{"formula": "SiSe₂", "sg": "#15", "xc": "r2SCAN0", "computed band-gap energy [eV]": 2.54, "lab value": "SiSe2 (phase not stated): band gap 2.4 eV"}
{"formula": "C₂H₈CaN₂O₄Te₂", "sg": "#14", "case": "at 8 GPa", "xc": "DFT (LDA)", "computed band-gap energy [eV]": 2.81}
{"formula": "ordered LaSi₀.₂₅Ge₀.₇₅", "sg": "#8", "xc": "DFT-r2SCAN", "density of states N(E) averaged over approximately EF ± 0.2 eV [states/eV per atom]": 0.802, "Hill-averaged shear modulus GH [GPa]": 40.89, "Hill-averaged Young's modulus [GPa]": 101.9, "Hill-averaged Poisson ratio": 0.246, "longitudinal sound speed in the polycrystalline material [km/s]": 4.425, "S-wave velocity of the polycrystalline material [km/s]": 2.566}
{"formula": "Rh-Au-Sn compound Rh₄AuSn₃", "sg": "#123", "xc": "PET-OMat-S (machine-learned potential)", "lowest optical phonon frequency at Γ (imaginary shown as negative) [cm⁻¹]": 75.95}
{"formula": "Nb-Ir compound Nb₃Ir", "sg": "#223", "case": "-1.2% biaxial strain in the (111) plane", "xc": "DFT-r2SCAN", "volume [Å³ per atom]": 16.8, "lab value": "unstrained Nb3Ir (Pm-3n): volume 16.92 Å³/atom (diffraction)"}
{"formula": "Zr-Mn-In compound Zr₂MnIn", "sg": "#123", "xc": "DFT-r2SCAN", "volume [Å³ per atom]": 19.1}
{"formula": "Cs₂TeCl₄I₂", "sg": "#87", "xc": "DFT-PBEsol", "CBM effective mass [m_0]": 0.35}
{"formula": "α-Y₂Si₂O₇", "case": "+1% uniaxial strain along [001], other dimensions held", "xc": "DFT-HSE06", "computed band-gap energy [eV]": 6.51}
{"formula": "SnS₂ (tin sulfide)", "sg": "#187", "xc": "rev-vdW-DF2", "volume [Å³ per atom]": 25.8}
{"formula": "double perovskite MoZnBa₂O₆", "xc": "DFT-HSE06", "computed band-gap energy [eV]": 3.74}
{"formula": "C₂₂Cl₁₄", "sg": "#12", "xc": "r2SCAN+D3(BJ)", "CBM effective mass [m_0]": 1.52}
{"formula": "LiCd₂GaS₄ (lithium cadmium gallium sulfide)", "sg": "#82", "case": "+4.5% biaxial strain in the (001) plane", "xc": "DFT-HSE06", "a-axis length [Å]": 5.897, "c [Å]": 10.67, "calculated density [g cm⁻³]": 3.846, "average nearest-neighbour interatomic distance [Å]": 2.393, "minimum distance from S to its nearest neighbors [Å]": 2.307, "largest S–ligand distance in the first coordination shell [Å]": 2.606}